Calculated properties

Compound & Symmetry & System & Method & Remark & Result & lab value \\
\hline
ordered KAl$_{0.5}$Ga$_{0.5}$S$_{2}$ & #5 & - & DFT-LDA & - & electron effective mass m* 0.41 m_e & - \\
CsRbHg2SbP & P-3m1 & - & DFT (PBEsol) & - & formation energy per atom -0.30 eV atom⁻¹ & - \\
Mg$_{3}$Y$_{4}$Fe$_{2}$ & #10 & - & r2SCAN meta-GGA & - & aggregate compressional wave velocity V$_{P}$ 4.372 km/s; transverse sound velocity v$_{t}$ of the polycrystalline aggregate 2.437 km/s; Debye temperature Θ$_{D}$ from the average sound velocity 277.1 K & - \\
Cd4SnTe5 & Imm2 & - & r2SCAN meta-GGA & - & harmonic average of the effective mass of holes over crystal directions 2.620 m_e & - \\
ordered K$_{0.5}$Rb$_{0.5}$CdIrCl$_{6}$ & #5 & - & DFT (PBEsol) & doubtful & electron effective mass m* 4.23 m_e & - \\
Ag$_{3}$Cd$_{2}$F$_{7}$ & #139 & under 16 GPa & r2SCAN meta-GGA & - & calculated direct band gap 1.378 eV & - \\
triclinic Cl3CoIMn & P1 & - & PET-OMat-S (machine-learned potential) & not the ground state; without LO-TO splitting & highest-frequency Γ mode without LO–TO splitting 284 1/cm & - \\
1T-Lu2CCl2 & P-3m1 & - & rVV10 & - & ρ$_{calc}$ 7.004 g/cm3; average distance from each atom to its closest neighbor 2.564 Å; unit-cell edge length a 3.616 Å; c 9.060 Å; ⟨d$_{NN}$⟩ (Lu site, 6-fold coordination) 2.590 Å & a = 3.597, c = 9.092 Å \\
Th$_{4}$N$_{2}$As$_{2}$SO & #21 & - & HSE06 hybrid DFT & - & atomic volume 21.2 Å³/atom & - \\
Cu$_{2}$MnGeS$_{4}$ & #121 & +2% isotropic strain within the (001) plane & DFT (PBEsol) & - & atomic volume 18.8 Å³/atom & - \\
MnHgI$_{2}$ & #12 & - & PBEsol+U & - & maximum spin magnetic moment on a single atom 4.718 μ_B & - \\
BiTeS & C2/m & - & DFT (PBEsol) & - & minimum first-shell distance around S 2.680 Å; longest S–X distance (X = first-shell neighbor) 2.987 Å & - \\
ordered Ba$_{0.5}$Ca$_{0.5}$O & #123 & - & r2SCAN meta-GGA & - & elastic tensor component C$_{33}$ 163.1 GPa; elastic tensor component C$_{44}$ 47.12 GPa; Poisson's ratio (Voigt–Reuss–Hill average) 0.267; aggregate compressional wave velocity V$_{P}$ 5.650 km/s; transverse sound velocity v$_{t}$ of the polycrystalline aggregate 3.187 km/s; Debye temperature Θ$_{D}$ from the average sound velocity 402.4 K & - \\
C$_{12}$Cl$_{8}$N$_{4}$S$_{2}$ & #12 & under 1 GPa & DFT-LDA & doubtful: the gap is so narrow that the bands may be crossed or inverted & calculated band gap E$_{g}$ 0.06 eV & - \\
BaZrO$_{3}$ & #140 & [100]–[001] shear strain: +4.5% & DD-r2SCANH & - & strong-absorption onset (α = 10 μm⁻¹) 6.076 eV; power reflection coefficient at 589 nm 12.31 %; real part of the complex refractive index at 589 nm 2.081; k (589 nm) 0.000; real part of the complex refractive index at 193 nm 2.731; k (193 nm) 0.308 & - \\
LaCuPb & #186 & -1.5% isotropic strain within the (10$\bar{1}$0) plane & r2SCAN meta-GGA & - & atomic volume 25.0 Å³/atom & - \\